- BeHg₂MgTe₄ in P-4m2: PET-OMat-S (machine-learned potential) bulk modulus 39 GPa
- Ga₂HfMg in P4/mmm: SOGGA formation energy -0.4 eV per atom
- Ag₂S₂Se₂SnZn in Fmm2: PET-OMat-S (machine-learned potential) volume 25 Å³ per atom
- AuCsRbSb in P2₁/m: r2SCAN (remark: doubtful) mean electronic relative permittivity 6.421, long-wavelength refractive index (mean over directions) 2.534
- C₃Si₂Ti in Imm2: SCAN+rVV10 formation energy -0.2 eV per atom
- TaNb3AsSb3 in Pmm2: LDA theoretical band gap 0.0 eV
- antiperovskite OSnSr₃ in Pm-3m: MACE-MPA-0+D3(BJ) (machine-learned potential) volume 27 Å³ per atom
- Cu₃Ni₂Sr in P6/mmm, constrained to the SrNi₂Zn₃ lattice: LAK spin polarisation near the Fermi level -46.96 %, largest spin moment on one atom 0.254 μB
- Ga₂GeO₄ in Ama2, (010) biaxial strain, ε = +1%: PBEsol static dielectric constant 11
- SiGe in P21: PBEsol (remark: doubtful) static dielectric constant 29
- In₂S₂Se₂Zn in P1, at p = 6 GPa: PBEsol volume 22 Å³ per atom
- AlCuHg₂SSe₃ in Cm: PBEsol formation energy -0.4 eV per atom
- YPd2Al in P63/mmc, +1.12% shear strain between [11-20] and [1-100]: r2SCAN density of states within about 0.2 eV of the Fermi level 0.547 states/eV per atom, energy relative to the unstrained cell 0.243 meV/atom, shear stress 0.374 GPa
- In3Au3AlAs7 in R3m: MACE-MPA-0 (machine-learned potential) (remark: without LO-TO splitting) highest zone-center phonon 300 cm⁻¹
- HfPt2Au in P4/mmm, on the lattice of HfPt2Ni: r2SCAN resistivity times mean free path, ρλ (in the basal plane) 16.45 10⁻¹⁶ Ω m², resistivity times mean free path, ρλ (along c) 8.071 10⁻¹⁶ Ω m²
- AuCaLa₃ in Pm-3m: MACE-MPA-0 (machine-learned potential) bulk modulus 34 GPa
- As₂Ga₄PSb in P-42m: SCAN+rVV10 hole mass (harmonic mean over directions) 0.084 m_e
- Pb₂S₃TeZn₂ in Pm: MACE-MPA-0 (machine-learned potential) shear modulus (Hill average) 9.56 GPa, Young's modulus (Hill average) 26.45 GPa, Poisson's ratio (Hill average) 0.384, longitudinal speed of sound in a polycrystal 2.946 km/s, transverse speed of sound in a polycrystal 1.280 km/s, elastic Debye temperature 142.8 K
- TiN in P63/mmc, started as NiAs type: PBEsol phonon-limited resistivity at 300 K 18 μΩ cm; vs experiment: TiN (fcc, Fm-3m): resistivity 21.7 μΩ cm (293 K)
- GaIn₅ in C2/m: HSE12s theoretical band gap 0.0 eV
- InLi₅O₄ in P2/m: PBEsol (remark: without LO-TO splitting) highest zone-center phonon 613 cm⁻¹
- InPdTi in Cmcm: r2SCAN formation energy -0.5 eV per atom
- Cl₂CuK in I-42d, (001) biaxial strain, ε = -1.5%: r2SCAN (remark: without LO-TO splitting) highest zone-center phonon 269 cm⁻¹
- RbHS (rubidium hydrosulfide) in Cmcm, +2% equibiaxial strain in (001), other strain components zero: SevenNet-l3i5 (machine-learned potential) energy relative to the unstrained cell 1.762 meV/atom, mean in-plane stress, positive in tension 0.480 GPa
- Rb₃SbTe₃ in R3m: PBEsol density 4.376 g/cm³, mean distance to the nearest neighbour 3.136 Å, lattice constant a 11.63 Å, lattice constant c 7.392 Å, mean distance from the Rb site to its 7 nearest neighbours 3.754 Å
- BrCoI₃Zn in P1: LDA (remark: doubtful: the gap is so narrow that the bands may be inverted) hole mass (harmonic mean over directions) 5.097 m_e
- GaNbPt in F-43m: PET-OMAD-S (machine-learned potential) shear modulus (Hill average) 64.80 GPa, Young's modulus (Hill average) 171.8 GPa, elastic constant C11 226.1 GPa, elastic constant C12 134.0 GPa, elastic constant C44 81.46 GPa, Poisson's ratio (Hill average) 0.326
- CsO₄Rb₂Re in I-4, +2.4% equibiaxial strain in (001), other strain components zero: PBEsol lowest optical phonon at the zone centre (negative if imaginary) 47.96 cm⁻¹, mean electronic relative permittivity 3.248, long-wavelength refractive index (mean over directions) 1.802, birefringence (extraordinary less ordinary index) -0.032
- ZnTe in P-3m1: PET-OMAD-S+D3(BJ) (machine-learned potential) mean lattice thermal conductivity at 300 K 4.735 W/(m K), lattice thermal conductivity across the c axis at 300 K 6.410 W/(m K), lattice thermal conductivity along the c axis at 300 K 1.385 W/(m K), mean lattice thermal conductivity at 300 K with a single isotope of each element 4.826 W/(m K); vs experiment: ZnTe (F-43m): thermal conductivity 18 W/(m K) (300 K), thermal conductivity 0.18 W/(cm K) (300 K, lattice part); ZnTe (cubic, F-43m): thermal conductivity 0.18 W/(cm K) (300 K)
- IPTe in P3m1: PET-MAD-S 1.6+D3(BJ) (machine-learned potential) elastic constant C44 11.46 GPa, Poisson's ratio (Hill average) 0.249
- As₂Sn₂Te₅ in Cm: OFR2 (remark: doubtful: it includes the strain energy of another functional's geometry) formation energy -0.1 eV per atom
- 3R-indium monoselenide: PBEsol on HSE06 bands + SOC electron mobility at 300 K (mean over directions) 1032 cm²/(V s), electron mobility at 300 K (in the basal plane) 864.3 cm²/(V s), electron mobility at 300 K (along c) 1368 cm²/(V s), hole mobility at 300 K (mean over directions) 126.1 cm²/(V s), hole mobility at 300 K (in the basal plane) 40.68 cm²/(V s), hole mobility at 300 K (along c) 296.8 cm²/(V s); vs experiment: electron mobility 1390 cm²/(V s) (3.2e+14 carriers per cm³, in the basal plane, 295 K, Hall mobility, Hall effect); InSe (phase not stated): hole mobility 5 cm²/(V s)